DFT results

- MgCoS2 (space group I-42d): r²SCAN maximum atomic magnetic moment μ_max 2.30 μB, net magnetization 0.00 T, energy change from FM to the most stable non-FM ordering -87 meV per magnetic atom
- triclinic K₈Sr₈Sn₈HCl₃₈F (space group P1), neutral tin monovacancy: r²SCAN+rVV10 vacancy-induced Δμ_tot 0.00 μB
- CaCu5-type ThCo₅: r²SCAN ΔEf 0.0 eV per atom; vs measured: formation enthalpy -102 kJ/mol (high-temperature direct synthesis calorimetry)
- GeSe (space group P-3m1): r²SCAN+D4 theoretical density 4.86 g cm⁻³; vs measured: GeSe (Pnma): density 5.6 g/cm³